[DFT-LDA] Pt2SSe3 (space group P3m1) (remark: doubtful: it includes the strain energy of another functional's geometry): formation energy from the elements = -0.44 eV per atom
[DFT (PBE)] GaAl3N4 (space group Pmc21), In substituting for Al (site 1 of 3), 1 in 12: cell parameter a = 3.177 Å, cell length b = 11.00 Å, cell parameter along the c axis = 5.132 Å, average distance from the dopant site to its 4 nearest neighbors = 2.115 Å, volumetric strain based on volume per atom = 2.773 %
[SevenNet-0 (machine-learned potential)] Co2NiSi6 (space group P-3m1, no. 164), neutral N_i center, relative to the pure elements, supercell of 36 atoms (remark: doubtful): formation energy = 0.96 eV
[DFT (PBE)] AgCuAl2 (space group Pmm2, no. 25): cell parameter a = 2.897 Å, cell length b = 4.244 Å, cell parameter along the c axis = 4.997 Å
[r2SCAN meta-GGA] Ta2W2Mo (space group Fmm2): near-Fermi-level density of states (DOS, window half-width ≈ 0.2 eV) = 0.543 states/eV per atom
[DFT (PBE)] L11 PtCu (space group R-3m, no. 166): near-Fermi-level density of states (DOS, window half-width ≈ 0.4 eV) = 0.538 states/eV per atom
[r2SCAN meta-GGA] ordered Zr0.5Ti0.5Si (100) surface (space group P21/m, no. 11), film thickness 15.4 Å: work function φ = 3.51 eV
[DFT (PBE)] PbSiC2 (11-20) surface (space group R3m, no. 160), film thickness 3.4 Å: CBM depth below vacuum = 4.22 eV
[PBE0@PBE] Li3AuH4O4 (space group Cm, no. 8), two-dimensional structure, 1 layer thick: calculated min. direct gap = 4.660 eV
[DFT (PBE)] wurtzite beryllia (10-10) surface (space group P63mc, no. 186), film thickness 9.3 Å: valence band maximum below the vacuum level = 6.82 eV
[PET-MAD-S 1.6+D3(BJ) (machine-learned potential)] Hf4PtS8Se2 (space group Cm, no. 8), two-dimensional structure, 2-layer: energy of cleavage = 0.37 J m-2
[DFT-LDA] ordered MgI0.75Br1.25, S_I center (site 2 of 3) in a sheet, dopant: S, 11.1%: valence band maximum below the vacuum level = 6.65 eV
[r2SCAN+rVV10] TaMo2ReS8 (space group Pmm2, no. 25), neutral V_S center (site 2 of 4), 24 atoms per supercell: calculated largest gap near E_F = 0.511 eV, calculated gap between the highest occupied and lowest unoccupied levels = 0.511 eV
[PBE+D3(BJ)] Zn2PI (space group R3m, no. 160), two-dimensional structure, 3-layer (remark: doubtful): valence band maximum below the vacuum level = 3.96 eV
[DFT (PBEsol)] InGaAl2O6 (space group Cm, no. 8): volume = 11.0 Å^3/atom
[optB88-vdW] Re3Se4Cl (space group P-1, no. 2), two-dimensional structure, 1 layer thick: calculated min. direct gap = 1.347 eV
[DFT (PBE)] NbW2Mo2 (space group C2/m), (100) surface, 19.6 Å film: near-Fermi-level density of states (DOS, window half-width ≈ 0.2 eV) = 0.636 states/eV per atom
[DFT (PBE)] AuBi2 (111) surface (space group Fm-3m, no. 225), film thickness 16.4 Å: specific surface energy = 0.41 J m-2
[PBE+D3] Ag6ZnSn (space group Pmm2, no. 25), neutral Ag_Sn center, relative to the pure elements, supercell of 32 atoms (remark: doubtful: it includes the strain energy of another functional's geometry): formation energy = -0.21 eV
[DFT-LDA] TiTaSi4 (010) surface (space group P21/m, no. 11), film thickness 7.1 Å: near-Fermi-level density of states (DOS, window half-width ≈ 0.2 eV) = 0.412 states/eV per atom
[r2SCAN+D3(BJ)] ordered In0.5Ga0.5N (010) surface (space group Cm, no. 8), film thickness 8.4 Å: calculated band gap = 1.09 eV [experiment: In0.5Ga0.5N (alloy, wurtzite, P63mc): band gap 1.75 eV (film, 295 K, optical absorption)]
[r2SCAN meta-GGA] Ta3CrTe4Se4, sheet (remark: not the ground state): magnetic moment = 0.20 μ_B/atom
[PBE+D3(BJ)] ordered GaTe0.5Se0.5 (space group R3m, no. 160), two-dimensional structure, 1 layer thick (remark: doubtful): valence band maximum below the vacuum level = 5.05 eV
[DFT (PBEsol)] PdCo2 (10-10) surface (space group P63/mmc, no. 194), film thickness 14.5 Å (remark: doubtful: it includes the strain energy of another functional's geometry): specific surface energy = 2.51 J m-2